Relaxed structures from a DFT study of 2H-MoS2 (P63/mmc) with Se on 6.25% of the S sites (2.3×10²¹ cm⁻³); bulk layered crystal, periodic array of neutral dopants, at the undoped r2SCAN+rVV10 lattice

They can include metastable forms, forms that only their symmetry keeps from distorting, and reference structures, such as a clean host or a free molecule. Many lattices were held, and may come from another functional.

A doped cell (Mo8SeS15), relaxed in r2SCAN+rVV10 on the undoped crystal's lattice:
{"group": "P3m1", "cell": {"a": 6.346, "c": 12.436}, "sites": [["Mo", "1a", 0, 0, 0.2489], ["Mo", "1b", "1/3", "2/3", 0.7509], ["Mo", "3d", 0.3332, 0.1666, 0.7511], ["Mo", "3d", 0.5012, 0.0024, 0.2488], ["S", "1a", 0, 0, 0.6257], ["S", "1a", 0, 0, 0.8764], ["S", "1b", "1/3", "2/3", 0.1255], ["S", "3d", 0.0002, 0.5001, 0.8763], ["S", "3d", 0.3329, 0.1665, 0.1232], ["S", "3d", 0.3333, 0.1667, 0.374], ["S", "3d", 0.5003, 0.0006, 0.6259], ["Se", "1b", "1/3", "2/3", 0.3868]]}
